DFT results

According to GGA-PBE, an atomically thin sheet of SrBi₂Te₄ has an EA of 4.3 eV.
According to GFN1-xTB (tight binding), TiN (-2% uniaxial strain parallel to [001]) has an atomic volume of 9 Å³/atom. As measured, unstrained TiN (Fm-3m) has a volume of 9.49 Å³/atom (diffraction).
According to PBE+D3(BJ), ordered FeS₀.₂₅Te₀.₇₅ (I4mm) (at 3 GPa) has an atomic volume of 18 Å³/atom.
According to GGA-PBE, LaInSb (I4₁md) (at 0.5 GPa) has a relative volume variation of -1.097 %.